First-principles data

BaRu4Si2B2 (space group P-4, tetragonal)
functional: PBE
V/N: 16 Å³ per atom

SrGaO(BO3) (space group P-6, hexagonal)
functional: r2SCAN
V/N: 12 Å³ per atom
expt.: SrGaO(BO3) (Pccn): volume 14.18 Å³/atom (diffraction)

Lu3InSe6 (space group P21/m)
functional: r2SCAN+rVV10
V/N: 24 Å³ per atom

Si2Te3I2 (space group P-1)
functional: r2SCAN+D4
V/N: 38 Å³ per atom

Ta3WMo2N2 (space group P4mm)
functional: PBE
V/N: 14 Å³ per atom

Tl2PbCdSe4 (space group I222, orthorhombic)
functional: r2SCAN+rVV10
V/N: 26 Å³ per atom

SrAlBO4 (space group P63)
functional: HSE06
V/N: 12 Å³ per atom

CaPd3P (space group Aea2)
functional: r2SCAN+rVV10
V/N: 18 Å³ per atom